Calculated properties

crystal; symmetry; system; method; remark; result; observed
Ga2SnTe; No. 122; -; hybrid DFT (HSE06); -; calculated direct gap Eg^dir 0.70 eV; -
SiPN3; No. 4; -; DFT (r2SCAN); -; "theoretical density 3.00 g/cm3; energy above the convex hull of competing phases 10 meV atom⁻¹; E_coh 5.30 eV per atom"; -
MgBeO2; P3121; -; DFT (r2SCAN); -; calculated band gap Eg 5.77 eV; -
La2NiGa (001) surface; No. 11; spin-restricted; r2SCAN+rVV10; -; surface energy per unit area 1.05 J/m2; -
NiRh3; No. 139; -; DFT (r2SCAN); -; "G-modulus 132 GPa; modulus of elasticity 339 GPa"; -
SrCaSn; No. 62; -; hybrid DFT (HSE06); -; calculated band gap Eg 0.68 eV; -
SrCa2(PO4)2; No. 166; -; DFT (r2SCAN); -; volume 11.8 Å^3/atom; -
anti-PbCl2-type cesium selenide; -; -; DFT (r2SCAN); -; E_f -1.28 eV per atom; -
GST-427; No. 166; -; r2SCAN+rVV10; -; net magnetic moment μ 0.00 Bohr magnetons per atom; -
MnFeB2; Pmc21; -; DFT (r2SCAN); -; "G-modulus 176 GPa; modulus of elasticity 404 GPa"; -
Ce3Ta2N6; No. 139; -; DFT (r2SCAN); the magnetic order is undecided; "max. atomic moment 0.91 μ_B; saturation magnetization 0.22 T; modulus of the electron spin polarization P(EF) 59 %; energy by which FM order is favored over the best competing order 1 meV per magnetic atom"; -
Hf3ZnO; Cmcm; -; DFT (r2SCAN); -; "G-modulus 88 GPa; modulus of elasticity 224 GPa"; -
BaSi4O9; P321; -; DFT (r2SCAN); -; volume 11.7 Å^3/atom; -
YAu3Ga2; C2/m; (001) surface; DFT (r2SCAN); -; surface energy per unit area 1.01 J/m2; -
AgGa2Te3I; P1; -; hybrid DFT (HSE06); -; calculated direct gap Eg^dir 2.07 eV; -
Bi2SbTe3; No. 164; -; r2SCAN+rVV10; -; E_f -0.22 eV per atom; -
TiF3; C2/c; -; r2SCAN+U+rVV10; -; volume 12.9 Å^3/atom; TiF3 (R-3c): volume = 14.53 Å³/atom (diffraction)
ZnAl2GeN4; No. 121; -; an optimally tuned hybrid (PBE-based, with a spin-orbit correction); -; calculated difference between the minimum direct gap and the fundamental gap with the optimally tuned hybrid functional 0.00 eV; -
Y6SbP4; No. 63; -; DFT (r2SCAN); the magnetic order is undecided; net magnetic moment μ 0.06 Bohr magnetons per atom; -
kesterite Cu2BeSnSe4; -; -; DFT (r2SCAN); -; volume 21.6 Å^3/atom; -
zinc-blende InP; F-43m; -; a fit to the RPA's screening (on r2SCAN's bands); -; inverse screening length μ 1.19 Å⁻¹; -
FeNi4Zn3; No. 123; -; DFT (r2SCAN); -; E_f -0.19 eV per atom; -
Bi2MgTe4; R-3m; -; evGW0 from r2SCAN; -; evGW0 direct band gap 1.33 eV; -
Ti3AlC4; No. 221; -; DFT (r2SCAN); -; "G-modulus 155 GPa; modulus of elasticity 384 GPa"; -